Formula; Space group; Method; Atomic volume [Å³ per atom]; experiment
Pt₅SiSb; P4/mmm, No. 123; r²SCAN; 16; -
RbZn4P3; P4/mmm; HSE06; 21; volume 20.74 Å³/atom (200 K, diffraction)